With HSE, we obtain for NaCdPO4 (sodium cadmium phosphate) in I-4, #82 a calculated smallest direct gap of 5.494 eV. With PBE0-1/3, we obtain for ordered AlP0.4Sb0.6 in R3m, #160 a calculated smallest direct gap of 2.194 eV. With r²SCANh+SOC, we obtain for B1 lead selenide (at 2 GPa) a calculated smallest direct gap of 0.160 eV. When PbSe (rocksalt, Fm-3m) at ambient pressure is measured, the smallest direct gap is 0.29 eV (300 K, direct). Calculations on B2AsN in P-4m2, #115 (+1.5% biaxial strain in the (001) plane) with HISS yield a calculated smallest direct gap of 1.255 eV, an energy relative to the unstrained cell of 6.315 meV/atom and a mean in-plane stress, positive in tension of 7.106 GPa. Calculations on ordered Cd0.25Mg0.75S in Pmm2, #25 with r²SCAN yield a calculated smallest direct gap of 3.166 eV. Calculations on PbBe7S5Se3 in P3m1 with HSE yield a calculated smallest direct gap of 1.055 eV. Calculations on ZnTe in F-43m with GLLB-SC yield a calculated smallest direct gap of 1.956 eV. As measured, it has a band gap of 2.26 eV (bulk). Calculations on ordered CaAs0.25P2.75 in P1, #1 (+2% biaxial strain in the (100) plane, other dimensions held) with HSE yield a calculated smallest direct gap of 1.952 eV. Calculations on Al3P2As in Imm2, #44 (+0.8% biaxial strain in the (001) plane) with DD-r²SCANH yield a calculated smallest direct gap of 2.515 eV. With LDA, we obtain for In2AlGaSe4 in Cm, #8 a calculated smallest direct gap of 1.023 eV. Calculations on SbSeCl in C2/m, #12 with HSE03 yield a calculated smallest direct gap of 1.899 eV. With rev-vdW-DF2, we obtain for TeSeO6 in R-3 a calculated smallest direct gap of 0.654 eV. With HSE, we obtain for KCaSb in P4/nmm, #129 a calculated smallest direct gap of 2.323 eV. Calculations on MgGa2O4 in Cmcm (on the lattice of MgAl2O4) with r²SCANh yield a calculated smallest direct gap of 5.793 eV. Calculations on SnGeO4 in I-4m2 (+2% biaxial strain in the (001) plane) with r²SCAN yield a calculated smallest direct gap of 2.542 eV. Calculations on Zn2SnSiAs4 in I-42m, #121 (at 0.5 GPa) with HISS yield a calculated smallest direct gap of 1.189 eV. Calculations on KCuCl2 in I-42d, #122 (-1.5% biaxial strain in the (001) plane) with r²SCAN+D4 yield a calculated smallest direct gap of 1.929 eV. Calculations on In2GeTe in I-42d, #122 (+1.6% biaxial strain in the (001) plane, other dimensions held) with HISS yield a calculated smallest direct gap of 0.623 eV, an energy relative to the unstrained cell of 5.196 meV/atom and a mean in-plane stress, positive in tension of 1.562 GPa. With B1WC, we obtain for Al3PSb2 in P3m1 a calculated smallest direct gap of 0.867 eV. With HSE06+D3(BJ), we obtain for CoAsO4 in C2/m (-1.2% biaxial strain in the (100) plane) a calculated smallest direct gap of 4.729 eV, an energy relative to the unstrained cell of 5.349 meV/atom and a mean in-plane stress, positive in tension of -7.245 GPa. With HSE12s, we obtain for zinc-blende indium nitride (-1.5% biaxial strain in the (110) plane) a calculated smallest direct gap of 0.722 eV, an energy relative to the unstrained cell of 6.952 meV/atom and a mean in-plane stress, positive in tension of -4.509 GPa. Measurements on unstrained InN (zincblende, F-43m) find a band gap of 0.61 eV (direct). Calculations on NaCaCdSb in F-43m, #216 (on the lattice of NaCaCdBi) with HSE yield a calculated smallest direct gap of 0.253 eV. Calculations on Ge3Se4O2 in P1, #1 (-1.2% biaxial strain in the (010) plane) with HSE yield a calculated smallest direct gap of 2.484 eV. Calculations on BiSeBr (bismuth selenobromide) in P63mc, #186 with DD-RSH-CAM yield a calculated smallest direct gap of 2.232 eV. In experiments on BiSeBr (Pnma), the smallest direct gap is 1.54 eV (film, room-temperature photoluminescence peak). With GGA-PBEsol, we obtain for Be4IrGa in F-43m a calculated smallest direct gap of 0.514 eV. With HSE, we obtain for YAgS2 in P2/m a calculated smallest direct gap of 3.016 eV. Calculations on HfPtSi in F-43m, #216 (+1% uniaxial strain along [001]) with PBE0 yield a calculated smallest direct gap of 3.650 eV. Calculations on Ti2ZrS4Se2 in P3m1, #156 with HSE12 yield a calculated smallest direct gap of 0.929 eV. With TASK, we obtain for Ag2In2SeS3 in C2, #5 (+0.5% biaxial strain in the (001) plane) a calculated smallest direct gap of 1.480 eV. Calculations on TlBiF6 in R-3m with QSGW yield a calculated smallest direct gap of 6.382 eV. Calculations on KCN in Pmmn with M06-HF yield a calculated smallest direct gap of 13.55 eV. Calculations on ScNbO4 (scandium niobate) in F-43m, #216 (on the lattice of AlNbO4) with HSE yield a calculated smallest direct gap of 6.606 eV. Experiment gives unstrained ScNbO4 (monoclinic wolframite-type, P2/c) a band gap of 4.8 eV (powder, UV-vis diffuse reflectance).